First-principles data

Compound & Space group & System & Method & Remark & Average volume per atom [Å³/atom] & experiment \\
\hline
intermetallic Ca4LiSn2 & R-3m & - & PET-OMat-S (machine-learned potential) & - & 31.0 & - \\
MgTi2N & C2/m & - & GGA-PBEsol & - & 14.4 & - \\
CuGe & Immm & - & MACE-MPA-0 (machine-learned potential) & - & 16.1 & - \\
C18H12F4 & P-1 & - & HSE06+D3(BJ) & - & 10.2 & volume 10.41 Å³/atom (183 K, diffraction) \\
Al3In3N3P2As & P1 & - & GGA-PBEsol & - & 17.3 & - \\
HgCd5Se3Te3 & Pm & - & r²SCAN-L & - & 32.5 & - \\
Cu3GeTe4 & I-42m & - & HSE & - & 26.4 & - \\
SiSe2 & I4/mcm & - & HSE06+D3 & - & 32.8 & SiSe2 (Ibam): volume 28.28 Å³/atom (diffraction) \\
SrCa2MoN4 & Pmn21 & at 2 GPa & HSE & - & 17.0 & - \\
Mn4CoNi3 & Fmm2 & - & SevenNet-l3i5 (machine-learned potential) & - & 11.1 & - \\
intermetallic Pt6AgAu & P4/mmm & -3% biaxial strain in the (001) plane & r²SCAN & - & 15.4 & - \\
Au3AgIn3Sb2 (gold silver indium antimonide) & I-4m2 & - & HSE & - & 24.2 & - \\
V4TiC5 (vanadium titanium carbide) & R-3m & +1% biaxial strain in the (0001) plane & r²SCAN+D3(BJ) & - & 9.1 & - \\
Cs2NaMnH6 & P-3m1 & -3% biaxial strain in the (0001) plane & MACE-MPA-0 (machine-learned potential) & - & 17.7 & - \\
intermetallic TaV4Mo & Cmmm & - & r²SCAN & - & 14.5 & - \\
FeSi2 (iron silicide) & Fm-3m & - & GGA-PBEsol & - & 12.8 & FeSi2 (P4/mmm): volume 12.88 Å³/atom (diffraction) \\
TiSe (titanium selenide) & P-6m2 & - & GGA-PBEsol & - & 16.5 & TiSe (P63/mmc): volume 17.06 Å³/atom (diffraction) \\
intermetallic Mn5Ir4 & I4/mmm & - & MACE-MPA-0 (machine-learned potential) & not the ground state & 12.8 & - \\
Ag3BiSe4 (silver bismuth selenide) & Fmm2 & - & GGA-PBEsol & - & 27.3 & - \\
L10 TiIr & - & +1.6% uniaxial strain along [110] & SevenNet-0 (machine-learned potential) & - & 15.2 & unstrained TiIr (P4/mmm): volume 15.21 Å³/atom (diffraction) \\
C4H12I4N2 & P-1 & - & vdW-DF-cx & - & 14.2 & volume 14.74 Å³/atom (295 K, diffraction) \\
intermetallic Mg4PdCu3 & P4/mmm & - & GGA-PBEsol & - & 15.2 & - \\
intermetallic Ag2In2GaSn3 & C222 & +1% biaxial strain in the (100) plane & HSE & doubtful: it relaxed to a cell whose proportions differ from the given one's by over 8% & 23.7 & - \\
ordered In0.75Al0.25P0.75As0.25 & P3m1 & -2.25% biaxial strain in the (0001) plane & r²SCAN+D4 & - & 23.9 & - \\